1. NiZnGa (P42/mmc): WC cell volume per atom 15 Å³/atom
2. GdCuSi (P63/mmc): DFT (r2SCAN) cell volume per atom 19 Å³/atom
3. ordered Ga0.5Al0.5P0.25As0.75 (Pmm2): GFN1-xTB (tight binding) cell volume per atom 22 Å³/atom
4. AgCu2 (Cmcm): EAM (force field) (remark: doubtful: it relaxed to a cell whose proportions differ from the given one's by over 8%) cell volume per atom 14 Å³/atom
5. Sr3MgSe4 (P4/mmm): DFT (r2SCAN) cell volume per atom 29 Å³/atom
6. GdZn2SiGe (P4/mmm), 1/1 SL: MACE-MPA-0 (machine-learned potential) cell volume per atom 18 Å³/atom
7. TaMoV2C2 (Pm): DFT (PBEsol) cell volume per atom 12 Å³/atom
8. Al2SbAs (P-3m1), 2 + 2 superlattice: DFT (PBEsol) cell volume per atom 21 Å³/atom
9. PbSeS (P21212), 2/2 SL: DFT (PBEsol) cell volume per atom 29 Å³/atom
10. BeAlGaTe4 (P1), 2/2 SL: DFT (r2SCAN) cell volume per atom 29 Å³/atom
11. Sc4As2BiSb (R-3m), 1/1 SL: DFT (PBEsol) cell volume per atom 22 Å³/atom
12. ordered Ba0.5Sr0.5NiZnGe2 (C222): DFT (r2SCAN) cell volume per atom 19 Å³/atom
13. β-Sn (I41/amd): hybrid DFT (HSE06) cell volume per atom 27 Å³/atom [observed: volume = 27.06 Å³/atom (298 K, diffraction)]
14. SnAu (P6/mmm), 2/2 SL: DFT (PBEsol) cell volume per atom 22 Å³/atom [observed: SnAu (P63/mmc): volume = 22.35 Å³/atom (diffraction)]
15. TaTi (P4/mmm), 3 + 3 superlattice: PET-MAD-S 1.6 (machine-learned potential) cell volume per atom 18 Å³/atom
16. Co2GaGe (Fm-3m): DFT (PBEsol) cell volume per atom 12 Å³/atom
17. Pb3SnSe2Te2 (Cm): DFT (r2SCAN) cell volume per atom 32 Å³/atom
18. CrMoP2 (P-3m1), 3/3 SL: HSEsol cell volume per atom 13 Å³/atom
19. Hg2BiSbAs2 (Pc), 2/2 SL: PET-OMAD-S (machine-learned potential) cell volume per atom 27 Å³/atom
20. Zr4CuAs (P4/mcc): DFT (PBEsol) cell volume per atom 19 Å³/atom
21. In2Al2PNSb2 (P-4m2), 2/2 SL: DFT (PBEsol) cell volume per atom 24 Å³/atom
22. ordered GeAs0.5P0.5 (Aem2), 4/4 SL: DFT (LDA) cell volume per atom 19 Å³/atom
23. HfVTe4 (P-3m1), 1 + 1 superlattice: SCAN+rVV10 cell volume per atom 28 Å³/atom
24. Fe3CoIn4 (P4/mmm): SevenNet-l3i5 (machine-learned potential) cell volume per atom 16 Å³/atom
25. Pd2NiPtSi2 (P21/m), 2/2 SL: r2SCAN+rVV10 cell volume per atom 14 Å³/atom
26. Cu4TiGeSe3S3 (Cm), 1/1 SL: PET-MAD-S 1.6 (machine-learned potential) cell volume per atom 20 Å³/atom
27. Ta2Co (I4/mcm): DFT (r2SCAN) cell volume per atom 15 Å³/atom [observed: volume = 15.49 Å³/atom (diffraction)]
28. ordered NiZn0.5Hg0.5Ga (Pmmm), 1/1 SL: PET-OMat-S (machine-learned potential) cell volume per atom 17 Å³/atom
29. CaLaTeSe (P4mm), 2/2 SL: PET-OMAD-S (machine-learned potential) cell volume per atom 29 Å³/atom
30. HfTiIr2 (P4/mmm), 1 + 1 superlattice: DFT (PBEsol) cell volume per atom 16 Å³/atom
31. ordered Li2Si0.5Ge0.5Te3 (Pmm2), 2/2 SL: hybrid DFT (HSE06) cell volume per atom 30 Å³/atom
32. MgCrN2 (P63/mmc): DFT (PBEsol) cell volume per atom 8 Å³/atom